Computed values

hybrid DFT (HSE06) predicts that the potassium lanthanum selenide KLaSe₂ in R3̄m has a calculated least direct gap of 3.41 eV and a calculated band gap with spin-orbit coupling of 2.85 eV.
hybrid DFT (HSE06) gives aluminum selenide (Al₂Se₃) in Imm2 a volume of 25 Å³ per atom. Experiment gives Al2Se3 (Cc) a volume of 24.63 Å³/atom (diffraction).
hybrid DFT (HSE06) predicts that NiAs₂O₆ in P4₂/mnm has a calculated band gap of 2.4 eV.
DFT (PBEsol) predicts that Hf₈NiC₄S₈ in P3m1 has a bulk modulus of 85 GPa.
HSEsol gives Ag₁₆Ba₁₆Sb₁₅P in Amm2 (NSP calculation) a density of 6.59 g/cm³.
DFT (r2SCAN) gives Tl2CdO2 in P-3m1 a formation energy of -0.9 eV per atom.
r2SCAN+rVV10 predicts that SnGe₃Se₈O₂₄ in R3̄ has a magnetic moment of 0.0 μB per atom.
a learned potential, on a structure that the potential relaxed and DFT didn't predicts that InPtIrBa₅B in Ima2 has a volume by a learned potential, on a structure that it relaxed and DFT didn't of 35.46 Å³ per atom, a formation energy by a learned potential, on a structure that it relaxed and DFT didn't of -0.301 eV per atom and an energy above rivals by a learned potential, on a structure that it relaxed and DFT didn't of 159 meV per atom.